First-principles data

| Crystal | Symmetry | System | Method | Curie temperature by the fit to orders [K] | measured |
|---|---|---|---|---|---|
| tetragonal CsCrCl3 | I4/mcm | - | r2SCAN+U+rVV10 fit to orders, Monte Carlo | 187 | - |
| pseudo-hollandite RbCr5Se8 | - | - | r2SCAN fit to orders, Monte Carlo | 156 | - |
| orthorhombic KMn2GaO6 | Cmcm | transition: Curie | r2SCAN+U fit to orders, Monte Carlo | 33 | - |
| monoclinic NiMnF4 | P2/c | transition: Curie | r2SCAN+U fit to orders, Monte Carlo | 78 | - |
| monoclinic NiMn7O12 | C2/c | transition: Curie | r2SCAN+U fit to orders, Monte Carlo | 140 | - |
| rhombohedral NiMn2TiO6 | R3 | transition: Curie | r2SCAN+rVV10 fit to orders, Monte Carlo | 204 | - |
| cubic AgFeCr4S8 | F-43m | transition: Curie | r2SCAN fit to orders, Monte Carlo | 363 | - |
| orthorhombic KPdCrF6 | Imma | - | r2SCAN+U fit to orders, Monte Carlo | 63 | - |
| Ba3Fe2O7 | Cmce | - | r2SCAN+U fit to orders, Monte Carlo | 216 | - |
| tetragonal CrNbVO6 | P42nm | transition: Curie | r2SCAN fit to orders, Monte Carlo | 131 | - |
| orthorhombic VOF | Pnma | - | r2SCAN+U fit to orders, Monte Carlo | 256 | - |
| monoclinic CoFe4GaO8 | P2/m | transition: Curie | r2SCAN+U fit to orders, Monte Carlo | 196 | - |
| orthorhombic Ra3Fe2O7 | Ccce | - | r2SCAN+U fit to orders, Monte Carlo | 148 | - |
| trigonal RbCo(SeO4)2 | P-3 | - | r2SCAN+U fit to orders, Monte Carlo | 2 | - |
| La2CoMnO6 | R-3 | transition: Curie | r2SCAN+U fit to orders, Monte Carlo | 243 | La2CoMnO6 (double perovskite, P21/c): Curie temperature = 230 K |
| monoclinic NiF3 | C2/c | transition: Curie | r2SCAN+U fit to orders, Monte Carlo | 189 | - |
| Ba2CrRuO6 | P63mc | transition: Curie | r2SCAN+U fit to orders, Monte Carlo | 562 | - |
| Sr2CrRuO6 | R-3 | transition: Curie | r2SCAN fit to orders, Monte Carlo | 625 | - |
| trigonal MnV5O6 | P-3m1 | transition: Curie | r2SCAN+U fit to orders, Monte Carlo | 432 | - |
| orthorhombic CdVO3 | Pnma | transition: Curie | r2SCAN fit to orders, Monte Carlo | 47 | Curie temperature = 24 K |
| monoclinic Na2CrF4 | P21/c | - | r2SCAN+U fit to orders, Monte Carlo | 8 | - |
| orthorhombic Cs2CrI4 | Cmce | - | r2SCAN+rVV10 fit to orders, Monte Carlo | 282 | - |
| Cs2Co2O5 | P63 | transition: Curie | r2SCAN+U fit to orders, Monte Carlo | 685 | - |
| monoclinic Ac2CoMnO6 | C2/m | - | r2SCAN+U fit to orders, Monte Carlo | 350 | - |